[DFT (LDA)] CoPt3 (I4/mmm): c12 = 253.5 GPa, c13 = 228.4 GPa, c33 = 389.0 GPa, c44 = 135.9 GPa, largest local spin magnetic moment μ_spin = 1.810 Bohr magnetons, magnetocrystalline anisotropy per atom (positive favours an easy axis over an easy plane) = 0.767 meV atom⁻¹ [measured: CoPt3 (L1_2 ordered, Pm-3m): ordered moment 1.64 μB (for Co, bulk, chemically ordered, polarized neutron scattering)]
[DFT (PBEsol)] AgNi (P4/mmm): c12 = 101.0 GPa, c13 = 142.3 GPa, c33 = 185.4 GPa, c44 = 87.30 GPa, largest local spin magnetic moment μ_spin = 0.297 Bohr magnetons, Poisson's ratio (Voigt–Reuss–Hill average) = 0.349
[DFT (PBEsol)] UPt4Cd (F-43m) (remark: not the ground state): c12 = 155.0 GPa, c44 = 111.6 GPa, Poisson's ratio (Voigt–Reuss–Hill average) = 0.303, polycrystalline longitudinal sound velocity = 4.240 km/s, speed of sound (shear waves, polycrystal) = 2.256 km/s, θD from elastic constants = 288.5 K
[DFT (PBEsol)] AuInMn (I4mm): c12 = 72.00 GPa, c13 = 86.12 GPa, c33 = 114.2 GPa, c44 = 40.48 GPa, largest local spin magnetic moment μ_spin = 3.499 Bohr magnetons, orbital moment m_orb of the most strongly magnetic element = 0.000 Bohr magnetons
[DFT (PBEsol)] La2MgSe6Si (R-3) (remark: doubtful: two programs disagree under PBEsol): c12 = 55.11 GPa
[DFT (PBEsol)] AlMn2Pt (P4/mmm) (remark: not the ground state): c12 = 179.9 GPa, c13 = 131.3 GPa, c33 = 279.8 GPa, c44 = 130.8 GPa, largest local spin magnetic moment μ_spin = 2.456 Bohr magnetons, Poisson's ratio (Voigt–Reuss–Hill average) = 0.301
[DFT (r2SCAN)] Cu3Fe (I4/mmm): c12 = 144.4 GPa, c13 = 139.1 GPa, c33 = 176.9 GPa, c44 = 90.04 GPa, largest local spin magnetic moment μ_spin = 3.133 Bohr magnetons, Poisson's ratio (Voigt–Reuss–Hill average) = 0.352
[DFT (r2SCAN)] GeNiTi (P-6m2), keeping the TiIrGe lattice: c12 = 73.06 GPa, c13 = 58.49 GPa, c33 = 190.7 GPa, c44 = 56.26 GPa, Poisson's ratio (Voigt–Reuss–Hill average) = 0.262, polycrystalline longitudinal sound velocity = 5.299 km/s
[hybrid DFT (HSE06)] AuHf8Ru3 (P4/mmm) (remark: doubtful): c12 = 61.10 GPa
[DFT (r2SCAN)] AlCoSc2 (P4/mmm): c12 = 55.31 GPa, c13 = 73.59 GPa, c33 = 94.01 GPa, c44 = 82.50 GPa, largest local spin magnetic moment μ_spin = 1.457 Bohr magnetons, orbital moment m_orb of the most strongly magnetic element = 0.044 Bohr magnetons
[DFT (PBEsol)] Fe2GaTi (P4/mmm): c12 = 126.6 GPa, c13 = 159.0 GPa, c33 = 267.5 GPa, c44 = 117.6 GPa, largest local spin magnetic moment μ_spin = 0.492 Bohr magnetons, magnetocrystalline anisotropy per atom (positive favours an easy axis over an easy plane) = 0.008 meV atom⁻¹
[DFT (r2SCAN)] Ni3Ru (Pm-3m), keeping the RuPd3 lattice: c12 = 34.70 GPa, c44 = 49.12 GPa, largest local spin magnetic moment μ_spin = 2.221 Bohr magnetons, Poisson's ratio (Voigt–Reuss–Hill average) = 0.204, polycrystalline longitudinal sound velocity = 3.866 km/s, speed of sound (shear waves, polycrystal) = 2.358 km/s
[DFT (r2SCAN)] NaCl-type OSr (remark: doubtful): c12 = 47.95 GPa, Poisson's ratio (Voigt–Reuss–Hill average) = 0.236, polycrystalline longitudinal sound velocity = 5.903 km/s [measured: C12 43.5 GPa (rock salt, single crystal), Poisson's ratio 0.21, longitudinal speed of sound 5.674 km/s (rock salt, single crystal, 300 K, Hill average from single-crystal constants, ultrasonic pulse)]
[DFT (PBEsol)] CrCu3 (Pm-3m) (remark: not the ground state): c12 = 125.3 GPa, c44 = 79.06 GPa, largest local spin magnetic moment μ_spin = 3.340 Bohr magnetons, Poisson's ratio (Voigt–Reuss–Hill average) = 0.337, polycrystalline longitudinal sound velocity = 5.123 km/s, speed of sound (shear waves, polycrystal) = 2.543 km/s
[SOGGA] GeMnMoV (F-43m) (remark: not the ground state): c12 = 179.8 GPa, c44 = 94.61 GPa, largest local spin magnetic moment μ_spin = 0.676 Bohr magnetons, Poisson's ratio (Voigt–Reuss–Hill average) = 0.351, polycrystalline longitudinal sound velocity = 5.848 km/s, speed of sound (shear waves, polycrystal) = 2.803 km/s
[DFT (PBEsol)] Al4CuPt2 (I4/mmm) (remark: doubtful): c12 = 53.18 GPa
[DFT (r2SCAN)] CoIrMgSn (F-43m): c12 = 119.7 GPa, c44 = 96.11 GPa, largest local spin magnetic moment μ_spin = 1.373 Bohr magnetons, Poisson's ratio (Voigt–Reuss–Hill average) = 0.311, polycrystalline longitudinal sound velocity = 4.541 km/s, speed of sound (shear waves, polycrystal) = 2.379 km/s
[DFT (PBEsol)] AlCoRu2 (P4/mmm): c12 = 122.4 GPa, c13 = 198.0 GPa, c33 = 343.4 GPa, c44 = 148.1 GPa, largest local spin magnetic moment μ_spin = 1.319 Bohr magnetons, Poisson's ratio (Voigt–Reuss–Hill average) = 0.303
[DFT (r2SCAN)] L12 TiCo3 (Pm-3m) (remark: doubtful): c12 = 190.5 GPa, c44 = 138.4 GPa, largest local spin magnetic moment μ_spin = 1.270 Bohr magnetons, Poisson's ratio (Voigt–Reuss–Hill average) = 0.363
[DFT (PBEsol)] NbRu2Fe (P4/mmm): c12 = 214.0 GPa, c13 = 177.6 GPa, c33 = 352.9 GPa, c44 = 98.82 GPa, largest local spin magnetic moment μ_spin = 3.029 Bohr magnetons, magnetocrystalline anisotropy per atom (positive favours an easy axis over an easy plane) = -0.067 meV atom⁻¹
[DFT (PBEsol)] MnRh2Si (Fm-3m): c12 = 232.5 GPa, c44 = 97.18 GPa, largest local spin magnetic moment μ_spin = 3.597 Bohr magnetons, Poisson's ratio (Voigt–Reuss–Hill average) = 0.421, polycrystalline longitudinal sound velocity = 5.591 km/s, speed of sound (shear waves, polycrystal) = 2.059 km/s
[DFT (r2SCAN)] TiAgCo2 (P4/mmm) (remark: doubtful): c12 = 84.38 GPa, c13 = 127.6 GPa, c33 = 205.2 GPa, c44 = 133.2 GPa, largest local spin magnetic moment μ_spin = 1.100 Bohr magnetons, Poisson's ratio (Voigt–Reuss–Hill average) = 0.255
[DFT (PBEsol)] CuFeTa2 (P4/mmm): c12 = 172.3 GPa, c13 = 204.6 GPa, c33 = 247.9 GPa, c44 = 54.44 GPa, largest local spin magnetic moment μ_spin = 1.167 Bohr magnetons, Poisson's ratio (Voigt–Reuss–Hill average) = 0.400
[DFT (r2SCAN)] CrGeMnV (F-43m) (remark: doubtful): c12 = 152.0 GPa, c44 = 131.2 GPa, largest local spin magnetic moment μ_spin = 1.854 Bohr magnetons, Poisson's ratio (Voigt–Reuss–Hill average) = 0.288, polycrystalline longitudinal sound velocity = 6.383 km/s, speed of sound (shear waves, polycrystal) = 3.483 km/s
[BEEF-vdW] Heusler Co2FeSi: c12 = 162.4 GPa, c44 = 132.4 GPa, largest local spin magnetic moment μ_spin = 2.819 Bohr magnetons, Poisson's ratio (Voigt–Reuss–Hill average) = 0.300, polycrystalline longitudinal sound velocity = 6.519 km/s, speed of sound (shear waves, polycrystal) = 3.486 km/s [measured: ordered moment 2.6 μB (L2_1 full Heusler, for Fe, 300 K, XMCD at L2)]
[DFT (PBEsol)] MnNSSc (P4/mmm): c12 = 81.33 GPa, c13 = 38.38 GPa, c33 = 229.2 GPa, c44 = 56.44 GPa, largest local spin magnetic moment μ_spin = 3.374 Bohr magnetons, Poisson's ratio (Voigt–Reuss–Hill average) = 0.217
[DFT (PBEsol)] AlFeRu2 (Fm-3m) (remark: not the ground state): c12 = 180.1 GPa, c44 = 158.5 GPa, largest local spin magnetic moment μ_spin = 2.603 Bohr magnetons, magnetocrystalline anisotropy per atom (positive favours an easy axis over an easy plane) = 0.000 meV atom⁻¹, K_MCA (> 0 for an easy axis) = 0.000 MJ/m³, orbital moment m_orb of the most strongly magnetic element = 0.076 Bohr magnetons
[DFT (r2SCAN)] Au2GdMg (Fm-3m), keeping the GdAu2Li lattice: c12 = 84.04 GPa, c44 = 6.35 GPa, largest local spin magnetic moment μ_spin = 7.129 Bohr magnetons, Poisson's ratio (Voigt–Reuss–Hill average) = 0.447, polycrystalline longitudinal sound velocity = 3.126 km/s, speed of sound (shear waves, polycrystal) = 0.970 km/s
[DFT (r2SCAN)] SiTi3 (Fm-3m): c12 = 114.3 GPa, c44 = 81.99 GPa, largest local spin magnetic moment μ_spin = 1.302 Bohr magnetons, Poisson's ratio (Voigt–Reuss–Hill average) = 0.319, polycrystalline longitudinal sound velocity = 6.726 km/s, speed of sound (shear waves, polycrystal) = 3.465 km/s
[DFT (PBEsol)] MnNi2V (I4/mmm) (remark: doubtful): c12 = 191.9 GPa, c13 = 151.3 GPa, c33 = 372.1 GPa, c44 = 157.4 GPa, largest local spin magnetic moment μ_spin = 2.037 Bohr magnetons, Poisson's ratio (Voigt–Reuss–Hill average) = 0.274
[optPBE-vdW] AlFeMnRu (F-43m) (remark: not the ground state): c12 = 137.7 GPa, c44 = 145.1 GPa, largest local spin magnetic moment μ_spin = 2.454 Bohr magnetons, Poisson's ratio (Voigt–Reuss–Hill average) = 0.250, polycrystalline longitudinal sound velocity = 6.609 km/s, speed of sound (shear waves, polycrystal) = 3.815 km/s